vaesite (nickel disulfide); PBEsol; ν (Hill average): 0.324; speed of sound (longitudinal, polycrystalline): 6.288 km/s; transverse acoustic velocity vT in polycrystalline form: 3.211 km/s; ΘD (elastic): 444.2 K
SrCuSeF (space group P4/nmm), +2% uniaxial strain along [110], other dimensions held; PBEsol; computed bandgap: 1.20 eV; vs observed: SrCuSeF (P4/nmm): optical gap 2.8 eV (at an unstated temperature, by optical transmission, on a film)